{"formula": "β-Cr₂N", "xc": "CHGNet 0.3.0 (machine-learned potential)", "volume [Å³/atom]": 9.6, "observed": "volume 9.97 Å³/atom (diffraction)"}
{"formula": "Y₄CoCuS₂", "sg": "Amm2, orthorhombic", "xc": "WC", "volume [Å³/atom]": 20.4}
{"formula": "TiNb6In", "sg": "Amm2", "case": "at 6 GPa", "xc": "DFT (r2SCAN)", "volume [Å³/atom]": 17.6}
{"formula": "KLaP", "sg": "Imm2, orthorhombic", "case": "under 6 GPa pressure", "xc": "PET-MAD-S 1.6 (machine-learned potential)", "volume [Å³/atom]": 25.6}